First-principles data

HB3O5 [No. 4]; r2SCAN meta-GGA; density 3.00 g/cm³; energy above competing phases 50 meV/atom; cohesive energy 6.16 eV/atom
Ag2Bi2O3 [No. 5]; r2SCAN+rVV10; density 9.28 g/cm³; energy above competing phases 80 meV/atom; cohesive energy 3.74 eV/atom
GeNbO4 [P1]; r2SCAN meta-GGA; volume 11.8 Å³/atom
Ti2Mn2FeAl [No. 63]; r2SCAN meta-GGA; energy of formation -0.23 eV/atom
NaLi5Ba3Fe3Al3As8P [No. 59]; GGA-PBEsol; density 4.81 g/cm³; energy above competing phases 69 meV/atom; states at Fermi level 0.28 per eV per atom
TiNb2Co4Zn [No. 123], double counting: fixed, bands: pbesol, kelvin: 600; PBEsol+DMFT at 600 K with a fixed double counting, paramagnetic; paramagnet's gap by DMFT 0.0 eV; mass enhancement by DMFT 1.70; electronic heat capacity coefficient γ by DMFT, per formula unit 39.2 mJ/(mol K²); paramagnet's largest lasting local moment along one axis by DMFT 0.48 μB; largest instantaneous local moment along one axis by DMFT 1.75 μB
cubic Y2O3; r2SCAN meta-GGA; volume 14.9 Å³/atom; vs experiment: volume = 14.91 Å³/atom (diffraction)
La2TiAu4O2 [No. 68]; r2SCAN meta-GGA; largest atomic moment 0.84 μB; magnetisation 0.00 T; size of the spin polarisation at Fermi level 0.00 %; lead of parallel spins over the best other order -35 meV per magnetic atom